Computed values

orthorhombic FeRhIn6 [Pmn21] by DFT (r2SCAN) → average volume per atom 22 Å³ per atom
tetragonal ZrO2 [P42/nmc] by r2SCAN+rVV10 → average volume per atom 11 Å³ per atom [experiment: volume = 11.13 Å³/atom (diffraction)]
WNiRu [P21/m] by DFT (r2SCAN) → average volume per atom 13 Å³ per atom
Cu3Si2Bi3 [P21/c] by r2SCAN+rVV10 → average volume per atom 21 Å³ per atom